Computed values

With r²SCAN+rVV10, we obtain for sodium tantalum chloride (NaTaCl6) (P4_2/m, tetragonal) a volume of 26 Å³ per atom. Measurements on NaTaCl6 (P21/c) find a volume of 26.33 Å³/atom (diffraction).